Computed values

ordered VW0.5Mo0.5 (Fm-3m) | vdW-DF | elastic constant C44 45.42 GPa | Poisson's ratio (Hill average) 0.373 | longitudinal speed of sound in a polycrystal 5.411 km/s | transverse speed of sound in a polycrystal 2.437 km/s | elastic Debye temperature 331.5 K
PbFCl-type ZrOS, uniaxial strain ∥ [110]: +1% | PBEsol (remark: without LO-TO splitting) | top optical phonon 571 cm⁻¹
NdZn2Si2 (I4/mmm) | PET-OMat-S (machine-learned potential) | volume 18.4 Å³ per atom
CuCo2InO4 (C2/m), biaxial ε∥ = -1%, (001) plane | PBE | volume 11.1 Å³ per atom
TiAl (P4/nmm), uniaxial strain ∥ [100]: -0.5% | rSCAN (remark: doubtful: the cell isn't fully relaxed) | computed band gap 0.00 eV [experiment: unstrained TiAl (P4/mmm): band gap = 0 eV (metallic, no gap)]
MoCo2Al (Fm-3m), uniaxial strain ∥ [001]: +3%, transverse dimensions constant | r2SCAN | density of states within about 0.2 eV of the Fermi level 0.555 states/eV per atom | mean Fermi velocity 3.107 10⁵ m/s | spin polarisation near the Fermi level 93.00 % | largest spin moment on one atom 1.339 μB
In4Sb3Bi (Pmm2), [010], [001] shear strain component = +4.5% | MACE-MPA-0 (machine-learned potential) | energy relative to the unstrained cell 5.253 meV/atom | shear stress 1.011 GPa
rock-salt NaBr, biaxial ε∥ = +4.5%, (001) plane | r2SCAN+D4 (remark: doubtful) | lowest optical phonon at the zone centre (negative if imaginary) 144.4 cm⁻¹